| crystal | space group | case | functional | remark | result | measured |
|---|---|---|---|---|---|---|
| perovskite RbMnF3 | Pm-3m | - | DFT-PBEsol | - | lattice constant a 4.206 Å; density 4.404 g/cm³; mean distance to the nearest neighbour 2.277 Å; shortest distance from Rb to its first shell of neighbours 2.974 Å; longest distance from Rb to its first shell of neighbours 2.974 Å | a = 4.24 Å, density 4.356 g/cm³ (single crystal) |
| MgZnSe2 | R3m | at 3 GPa | DFT-PBEsol | - | lattice constant a 4.016 Å; lattice constant c 19.83 Å; density 4.454 g/cm³; mean distance to the nearest neighbour 2.436 Å; shortest distance from Se to its first shell of neighbours 2.407 Å; longest distance from Se to its first shell of neighbours 2.530 Å | - |
| β-NaS | - | - | DFT-PBEsol | - | lattice constant a 4.456 Å; lattice constant c 10.04 Å; density 2.118 g/cm³; mean distance to the nearest neighbour 2.513 Å; shortest distance from S to its first shell of neighbours 2.158 Å; longest distance from S to its first shell of neighbours 2.158 Å | a = 4.494, c = 10.228 Å (X-ray rotation and powder photographs), density 2.05 g/cm³ (β, Li2O2 type) |
| ordered In0.5Al0.5As0.25Sb0.75 | Pmm2 | biaxial ε_∥ = +1.6%, (100) plane | DFT-PBEsol | - | lattice constant a 4.359 Å; lattice constant b 4.496 Å; lattice constant c 12.56 Å; density 4.881 g/cm³; mean distance to the nearest neighbour 2.667 Å; shortest distance from In to its first shell of neighbours 2.699 Å | - |
| AgIn3 | I4/mmm | biaxial ε_∥ = +1%, (001) plane | DFT-PBEsol | - | lattice constant a 4.545 Å; lattice constant c 8.767 Å; density 8.295 g/cm³; mean distance to the nearest neighbour 3.157 Å; shortest distance from Ag to its first shell of neighbours 3.157 Å; longest distance from Ag to its first shell of neighbours 3.214 Å | - |
| ordered Si0.5Ge0.5 | I-4m2 | - | DFT-PBE | - | lattice constant a 3.961 Å; lattice constant c 27.97 Å; density 3.811 g/cm³; mean distance to the nearest neighbour 2.412 Å; shortest distance from Si to another atom 2.386 Å | - |
| Ru2Nb2CN3 | I4/mmm | external pressure of 10 GPa | DFT-r2SCAN | - | lattice constant a 4.319 Å; lattice constant c 8.667 Å; density 9.078 g/cm³; mean distance to the nearest neighbour 2.143 Å; mean distance from the Ru site to its 6 nearest neighbours 2.162 Å | - |
| ordered Mg0.2Zn0.8O | P3m1 | +2% [1-100] uniaxial strain | DFT-PBEsol | - | lattice constant a 3.289 Å; lattice constant c 25.82 Å; density 5.094 g/cm³; mean distance to the nearest neighbour 1.977 Å; shortest distance from Zn to its first shell of neighbours 1.978 Å; longest distance from Zn to its first shell of neighbours 1.990 Å | - |
| RbVO3 | Pbcm | - | PBE+U | - | lattice constant a 5.520 Å; lattice constant b 11.61 Å; lattice constant c 5.818 Å | a = 5.261, b = 11.425, c = 5.715 Å (diffraction, on the paper's own axes) |
| NaLiNb2Se6 | R32 | at 3 GPa | DFT-PBE | - | lattice constant a 6.859 Å; lattice constant c 16.61 Å; density 5.077 g/cm³; mean distance to the nearest neighbour 2.540 Å; shortest distance from Se to its first shell of neighbours 2.515 Å; longest distance from Se to its first shell of neighbours 2.756 Å | - |
| ordered Cd0.5Zn0.5Te | R3m | external pressure of 1 GPa | DFT-PBE | - | lattice constant a 4.480 Å; lattice constant c 22.11 Å; density 5.614 g/cm³; mean distance to the nearest neighbour 2.705 Å; shortest distance from Zn to its first shell of neighbours 2.655 Å; longest distance from Zn to its first shell of neighbours 2.709 Å | - |
| Lu2Pt8GaSb | R3m | external pressure of 20 GPa | DFT-PBEsol | - | lattice constant a 5.141 Å; lattice constant c 25.26 Å; density 18.11 g/cm³; mean distance to the nearest neighbour 2.679 Å; shortest distance from Ga to its first shell of neighbours 2.826 Å; longest distance from Ga to its first shell of neighbours 2.826 Å | - |
| CaCdSn2 | P4/mmm | biaxial ε_∥ = -1.2%, (001) plane | DFT-PBE | - | lattice constant a 4.732 Å; lattice constant c 4.626 Å; density 6.250 g/cm³; mean distance to the nearest neighbour 3.309 Å; shortest distance from Ca to its first shell of neighbours 3.309 Å; longest distance from Ca to its first shell of neighbours 3.346 Å | - |
| NbW6 | Fmmm | - | DFT-PBEsol | - | lattice constant a 3.165 Å; lattice constant b 4.478 Å; lattice constant c 31.45 Å; density 17.82 g/cm³; mean distance to the nearest neighbour 2.727 Å; shortest distance from W to its first shell of neighbours 2.722 Å | - |
| SrHF | F-43m | - | DFT-PBEsol | - | lattice constant a 5.772 Å; density 3.718 g/cm³; mean distance to the nearest neighbour 2.499 Å; shortest distance from Sr to its first shell of neighbours 2.499 Å; longest distance from Sr to its first shell of neighbours 2.499 Å | - |
| ordered Sn0.125Ge0.875S0.125Se0.875 | Pm | -0.75% [001] uniaxial strain | rVV10 | - | lattice constant a 4.531 Å; lattice constant b 3.953 Å; lattice constant c 22.42 Å; density 5.011 g/cm³; mean distance to the nearest neighbour 2.605 Å; shortest distance from Se to its first shell of neighbours 2.600 Å | - |
| W5Mo2 | Fmmm | +2.25% biaxial strain in the (100) plane | DFT-PBE | - | lattice constant a 3.131 Å; lattice constant b 4.592 Å; lattice constant c 32.20 Å; density 15.94 g/cm³; mean distance to the nearest neighbour 2.777 Å; shortest distance from W to its first shell of neighbours 2.777 Å | - |
| FeVO4 | Cmcm | - | PBE+U | - | lattice constant a 5.680 Å; lattice constant b 8.421 Å; lattice constant c 6.273 Å | a = 5.628, b = 8.272, c = 6.112 Å (diffraction, on the paper's own axes) |
| GeCSi6 | Pm | biaxial ε_∥ = -4.5%, (001) plane | DFT-PBE | - | lattice constant a 5.826 Å; lattice constant b 3.498 Å; lattice constant c 6.658 Å; density 3.098 g/cm³; mean distance to the nearest neighbour 2.125 Å; shortest distance from Ge to its first shell of neighbours 2.073 Å | - |
| Ba2LaNbO6 | C2/m | biaxial ε_∥ = -3.6%, (001) plane | DFT-PBEsol | - | lattice constant a 10.06 Å; lattice constant b 5.823 Å; lattice constant c 6.206 Å; density 6.553 g/cm³; mean distance to the nearest neighbour 2.158 Å; shortest distance from Ba to its first shell of neighbours 2.656 Å | - |
| Y2ZnO4 | R3m | - | DFT-PBE | - | lattice constant a 3.658 Å; lattice constant c 26.74 Å; density 4.939 g/cm³; mean distance to the nearest neighbour 2.120 Å; shortest distance from Y to its first shell of neighbours 2.114 Å; longest distance from Y to its first shell of neighbours 2.376 Å | - |
| rutile VO2 | - | +2.4% [001] uniaxial strain | DFT-PBEsol | - | lattice constant a 4.508 Å; lattice constant c 2.874 Å; density 4.716 g/cm³; mean distance to the nearest neighbour 1.914 Å; shortest distance from O to its first shell of neighbours 1.914 Å; longest distance from O to its first shell of neighbours 1.920 Å | unstrained VO2 (C4 (rutile type), P42/mnm): density 4.65 g/cm³; unstrained VO2 (rutile, P42/mnm): a = 4.53, c = 2.869 Å (tetragonal high-temperature phase) |
| PtTiN2 | R-3m | at 15 GPa | DFT-PBEsol | - | lattice constant a 3.116 Å; lattice constant c 13.92 Å; density 11.54 g/cm³; mean distance to the nearest neighbour 2.106 Å; mean distance from the Pt site to its 6 nearest neighbours 2.219 Å | - |
| NbWS4 | Cm | +0.8% [001] uniaxial strain | PBE+D3(BJ) | - | lattice constant a 11.91 Å; lattice constant b 3.226 Å; lattice constant c 5.656 Å; density 6.270 g/cm³; mean distance to the nearest neighbour 2.420 Å; shortest distance from W to its first shell of neighbours 2.412 Å | - |
| Cu4In3Sn | Pmm2 | -2.4% uniaxial strain along [001] | DFT-r2SCAN | - | lattice constant a 3.526 Å; lattice constant b 4.166 Å; lattice constant c 9.573 Å; density 8.470 g/cm³; mean distance to the nearest neighbour 2.595 Å; shortest distance from Sn to its first shell of neighbours 2.668 Å | - |
| Fe2Pt3Ni3 | P4mm | +1.5% biaxial strain in the (001) plane | DFT-PBEsol | - | lattice constant a 3.802 Å; lattice constant c 7.031 Å; density 14.27 g/cm³; mean distance to the nearest neighbour 2.516 Å; shortest distance from Pt to its first shell of neighbours 2.544 Å; longest distance from Pt to its first shell of neighbours 2.749 Å | - |
| Mg5Zn2O7 | I4/mmm | +2.4% [001] uniaxial strain | DFT-PBE | - | lattice constant a 3.005 Å; lattice constant c 30.61 Å; density 4.376 g/cm³; mean distance to the nearest neighbour 2.125 Å; shortest distance from Mg to its first shell of neighbours 2.125 Å; longest distance from Mg to its first shell of neighbours 2.186 Å | - |
| LiNbO2S | Cc | biaxial ε_∥ = +1.5%, (001) plane | DFT-PBEsol | - | lattice constant a 9.667 Å; lattice constant b 5.734 Å; lattice constant c 6.096 Å; density 4.059 g/cm³; mean distance to the nearest neighbour 2.013 Å; shortest distance from Nb to its first shell of neighbours 1.845 Å | - |
| MnFe2Co | R-3m | - | DFT-PBE | doubtful | lattice constant a 2.494 Å; lattice constant c 24.45 Å; density 8.531 g/cm³; mean distance to the nearest neighbour 2.489 Å; shortest distance from Co to its first shell of neighbours 2.494 Å; longest distance from Co to its first shell of neighbours 2.503 Å | - |
| TaNb3As2P2 | Pmm2 | -3.6% biaxial strain in the (001) plane | DFT-r2SCAN | - | lattice constant a 3.267 Å; lattice constant b 3.274 Å; lattice constant c 12.04 Å; density 8.657 g/cm³; mean distance to the nearest neighbour 2.531 Å; shortest distance from P to its first shell of neighbours 2.511 Å | - |
| Mg2CdSn5Se8 | Pm | biaxial ε_∥ = +2.4%, (001) plane | rev-vdW-DF2 | - | lattice constant a 10.22 Å; lattice constant b 4.235 Å; lattice constant c 11.20 Å; density 5.022 g/cm³; mean distance to the nearest neighbour 2.698 Å; shortest distance from Cd to its first shell of neighbours 2.606 Å | - |
| TlInAsBr | Fmmm | biaxial ε_∥ = -2%, (100) plane | DFT-PBEsol | - | lattice constant a 7.147 Å; lattice constant b 10.61 Å; lattice constant c 11.41 Å; density 7.277 g/cm³; mean distance to the nearest neighbour 2.841 Å; shortest distance from As to its first shell of neighbours 2.653 Å | - |